Computed values

| Crystal | Space group | System | Theory | Remark | Result | expt. |
|---|---|---|---|---|---|---|
| ordered In₀.₅Ga₀.₅P₀.₂₅As₀.₇₅ | Pmm2 | neutral arsenic-site vacancy (site 1 of 3), 32-atom supercell, referenced to the pure elements | PET-MAD-S 1.6 (machine-learned potential) | - | defect formation enthalpy ΔH_f 2.7 eV | - |
| (110)-oriented LiBeIrCu surface | F4̄3m | 7.8 Å slab | r2SCAN | doubtful: it includes the strain energy of another functional's geometry | surface energy σ 1.4 J/m2 | - |
| (112̄0)-oriented Li₄PCl surface | R3̄m | 6.3 Å slab | PBEsol | - | average nearest-neighbor distance 2.396 Å; separation of the film's two opposite outermost atomic planes 4.346 Å; shortest nearest-neighbor distance 2.346 Å | - |
| NbWTe₄ | Cm | two-dimensional crystal, thickness 1 layer | LDA | - | WF 5.2 eV | - |
| Gd₂O₂Se | P3̄m1 | fluorine-for-oxygen substitution, 8.33% F substitution | PBEsol | - | calculated width of the largest electronic gap close to E_F 1.407 eV; calculated energy separation between the highest filled and lowest empty states 0.000 eV | undoped Gd2O2Se (P-3m1): band gap = 3.6 eV (powder) |
| MgP₂TiS₆ | C2 | two-dimensional crystal, thickness 1 layer | PBE+D3(BJ) | not the ground state | calculated VBM–CBM gap 0.0 eV | - |
| ordered Sn₀.₂₅Ge₀.₆₂₅Si₀.₁₂₅ | R3m | neutral germanium-on-tin antisite defect (next to 4 Ge), 32-atom supercell, referenced to the pure elements | r2SCAN | - | defect formation enthalpy ΔH_f -0.1 eV | - |
| NbMoAl₁₀ | R3̄ | - | PET-OMat-S (machine-learned potential) | - | formation enthalpy -0.2 eV per atom | - |
| ordered Sn₀.₄Si₀.₁Ge₀.₅ | R3m | - | GFN1-xTB (tight binding) | - | VRH shear modulus G 19.21 GPa; VRH-averaged elastic modulus E 51.99 GPa; second-order elastic constant C11 81.75 GPa; second-order elastic constant C12 47.02 GPa; second-order elastic constant C13 42.39 GPa; second-order elastic constant C33 105.5 GPa | - |
| CdSnSeTe | R3m | neutral tin-on-tellurium antisite defect, 28-atom supercell, referenced to the pure elements | MACE-MPA-0 (machine-learned potential) | - | defect formation enthalpy ΔH_f 1.1 eV | - |
| NbV₂Si₆ | C222 | - | PBEsol | - | volume 13 A^3/atom | - |
| SrSi2 | P4332 | Al substituting for Si, 1 in 16 | r2SCAN | - | a 6.564 Å; average distance from the impurity site to the 3 nearest atoms 2.457 Å; atomic volume change ΔΩ/Ω_0 0.912 % | - |
| (112̄0)-oriented ordered GaP₀.₅As₀.₅ surface | P3m1 | 5.9 Å slab | PBEsol | - | average nearest-neighbor distance 2.367 Å; separation of the film's two opposite outermost atomic planes 4.467 Å; shortest nearest-neighbor distance 2.298 Å | - |
| In4Ga3AlN8 | Pm | Cd substituting for Ga (site 3 of 3), 1 in 6 | PBE | doubtful | cell spin magnetic moment 0.263 Bohr magnetons; highest spin moment of any atom 0.055 Bohr magnetons | - |
| LiSrAl₂InP₄ | P4̄2m | - | PBEsol | - | mass per unit volume 3.073 g/cm^3; average nearest-neighbor distance 2.458 Å; a 5.821 Å; unit cell dimension c 6.176 Å; average distance from In to its 4 nearest neighbors 2.652 Å; average distance from Al to its 4 nearest neighbors 2.440 Å | - |
| ordered Hf₀.₅Ti₀.₅O₂ | P2₁/m | - | PBEsol | - | volume 18 A^3/atom | - |
| TaPtSi₂ | Pmn2₁ | - | PBEsol | - | near-Fermi-level density of states (DOS, window half-width ≈ 0.2 eV) 0.648 states/eV per atom | - |
| SnGeSeTe | Pm | - | r²SCAN+rVV10 | - | a 4.726 Å; b 4.105 Å; unit cell dimension c 11.49 Å; mass per unit volume 5.929 g/cm^3; average nearest-neighbor distance 2.673 Å; angle between the a and c axes of the conventional cell 91.00 deg | - |
| (112̄0)-oriented B₂NP surface | R3m | 8.7 Å slab | revPBE | doubtful: it includes the strain energy of another functional's geometry | surface energy σ 0.3 J/m2 | - |
| BeBrCl | Ima2 | - | LDA | - | calculated VBM–CBM gap 5.4 eV | - |
| EuZn2P2 | P-3m1 | (11-20) surface, 6.0 Å film | PBEsol | doubtful | near-Fermi-level density of states (DOS, window half-width ≈ 0.2 eV) 0.522 states/eV per atom; spin polarization near the Fermi level 83.52 % | - |
| (100)-oriented tetragonal WSi₂ surface | - | 8.1 Å slab | PBE | - | surface energy σ 2.7 J/m2 | - |
| ZrSnS₂Te₂ | - | two-dimensional crystal | WC | doubtful | WF 5.4 eV | - |
| Na6MnTe4 | P63mc | Sb substituting for Te (7-fold site), 6.25% Sb | PBEsol | - | cell spin magnetic moment 19 Bohr magnetons; highest spin moment of any atom 3.988 Bohr magnetons | - |